Simulation summary

PBE+U run on magnesite (MgCO3) (R-3c) finished: computed smallest direct gap = 5.668 eV
GW (G₀W₀@PBE) run on quartz (silicon dioxide) (P3121, #152), P = 5 GPa finished: computed smallest direct gap = 9.282 eV [lab value: SiO2 (P42/mnm) at ambient pressure: optical gap = 8.75 eV (single crystal, 290 K, optical absorption threshold)]
HSE06@PBE run on Ag2 Ge2 O3 (R-3m, #166), P = 1.5 GPa finished: computed smallest direct gap = 2.287 eV
r2SCAN run on La2 Mg1 S4 (Fd-3m, #227), P = 3 GPa finished: computed smallest direct gap = 2.074 eV